Calculated properties

| Crystal | Symmetry | System | Functional | Remark | Theoretical E_g [eV] | measured |
|---|---|---|---|---|---|---|
| Pd4Cu3Sn2 | C2/m, No. 12 | - | r²SCAN | - | 0.00 | - |
| CaIn2Bi2 | P63/mmc, No. 194 | - | AK13 | - | 0.00 | - |
| Sr3Al3Si2SbO14 | P321, No. 150 | - | HSE | - | 6.00 | - |
| Sr2AlNbO6 | Fm-3m, No. 225 | ε_biax = +3% in the (001) plane, all other strains zero | LAK | - | 3.53 | - |
| CaYCo | Cmcm, No. 63 | alternating spin-up and spin-down (100) planes | r²SCAN | - | 0.00 | - |
| 4H-SiC | - | +3% [1-100]/[11-20] shear strain | TASK | - | 2.69 | unstrained SiC (4H, P63mc): band gap = 3.2 eV (298 K) |
| CuAl2S3I | Cm | +3% uniaxial strain along [100] | HSE | - | 2.75 | - |
| CrS2 | P-3m1, No. 164 | - | r²SCAN+rVV10 | - | 0.00 | - |
| MnCo5Tl6 | Cmmm | +1% biaxial strain in the (001) plane | PBEsol+DMFT | - | 0.00 | - |
| Mg5PdIn2 | I4/mmm, No. 139 | +1% (001) biaxial strain | HSE03 | - | 0.00 | - |
| Sn5Se3Te2 | C2/m, No. 12 | at 1.5 GPa | HSE | - | 0.00 | - |
| ScPtCuZn | F-43m, No. 216 | - | vdW-DF3-opt1 | - | 0.00 | - |
| CdHg3Te4 | Amm2, No. 38 | - | HSE | - | 0.20 | - |
| Ba3In2As2P2 | Cm, No. 8 | - | GGA-PBEsol | - | 0.00 | - |
| VFeIr2 | Pmmm | - | rSCAN | doubtful | 0.00 | - |
| Si3GeC2 | Cmc21, No. 36 | +0.5% [100] uniaxial strain | r²SCAN | - | 1.38 | - |
| ScNbRuIn | P4mm, No. 99 | +1.6% [100] uniaxial strain | HSE | - | 0.00 | - |
| FeIrMnGa | F-43m | - | PBEsol+DMFT | - | 0.00 | - |
| InBN2 | P3m1, No. 156 | at the lattice parameters of GaBN2 | GW (G0W0 from r²SCAN) | - | 2.76 | - |
| MgBe3Se4 | P-43m, No. 215 | +1.5% (001) biaxial strain | PBEsol+D3(BJ) | - | 2.47 | - |
| KNa4Br5 | Immm, No. 71 | - | PBEsol+D3 | - | 3.87 | - |
| LiBa2CuP2 | P-6m2, No. 187 | - | HSE | - | 1.11 | - |
| CaZrO3 | R-3c, No. 167 | - | HSE12s | - | 5.88 | - |
| delta-MoN | P63mc | - | BEEF-vdW | - | 0.00 | band gap = 0 eV (a metal, no gap) |
| Hf2NbS3Te3 | P3m1, No. 156 | ε_biax = -3% in the (0001) plane, all other strains zero | rev-vdW-DF2 | - | 0.00 | - |
| RuPdAs | F-43m, No. 216 | at the lattice parameters of RuPdP | HSE | - | 0.00 | - |
| C4N5Se3 | P-1, No. 2 | -2% (001) biaxial strain | HSE03 | - | 0.00 | - |
| Cs2KBiBr6 | Fm-3m | - | HSE | - | 4.31 | - |
| beta-PbO | Pbcm, No. 57 | - | HSE06+D3 | - | 3.06 | band gap = 2.7 eV (orthorhombic, indirect) |
| Hf4V5 | I4/mmm, No. 139 | - | r²SCAN | - | 0.00 | - |
| Y2RuPt3Si4 | P-4m2, No. 115 | - | vdW-DF-C09 | - | 0.00 | - |
| In2Au2Sn | P3m1 | - | r²SCAN | - | 0.00 | - |